DFT results

monoclinic LiFeTiO4 in Cm, #8
functional: r²SCAN+U
calculated least direct gap: 1.91 eV

hexagonal CsBiCoO4 in P6_3, #173
functional: r²SCAN+U
calculated least direct gap: 0.30 eV

monoclinic Li5CuF6 in C2/m, #12
functional: HSE06
calculated least direct gap: 4.27 eV
density: 3.32 g/cm³
energy above competing phases: 93 meV/atom

triclinic NbS2I2 in P-1, #2
functional: HSEsol
calculated least direct gap: 2.32 eV
calculated band gap with spin-orbit coupling: 2.21 eV
density: 4.60 g/cm³
energy above competing phases: -84 meV/atom

tetragonal LiYbO2 in I4_1/amd, #141
functional: r2SCAN
calculated least direct gap: 0.96 eV

rhombohedral NiICl in R3m, #160
functional: r²SCAN+rVV10
calculated least direct gap: 1.43 eV

orthorhombic KBa2Ta3O10 in Amm2, #38
functional: HSE06
calculated least direct gap: 3.98 eV
density: 7.36 g/cm³

monoclinic LiScZrO4 in P2/c, #13
functional: HSE06
calculated least direct gap: 5.81 eV

TaBr5 in C2/m
functional: HSE06
calculated least direct gap: 2.92 eV

orthorhombic Ag3PS4 in Pmn2_1, #31
functional: HSE06
calculated least direct gap: 2.34 eV
experimental value: band gap = 2.43 eV (powder, diffuse reflectance)

tetragonal CuTiF6 in P4/mmm, #123
functional: HSE06
calculated least direct gap: 1.66 eV
density: 2.82 g/cm³

rhombohedral La2ZnPtO6 in R-3, #148
functional: HSE06
calculated least direct gap: 3.53 eV
density: 8.45 g/cm³
energy above competing phases: 17 meV/atom

trigonal Cs2Mn3Br8 in P-3m1, #164
functional: r²SCAN+U
calculated least direct gap: 3.57 eV

orthorhombic CaSn2Cl6 in Amm2, #38
functional: HSE06
calculated least direct gap: 3.65 eV

monoclinic MgBe3SiC3 in P2_1/m, #11
functional: HSE06
calculated least direct gap: 2.77 eV

orthorhombic FrCsSe2 in Imm2, #44
functional: HSE06
calculated least direct gap: 2.39 eV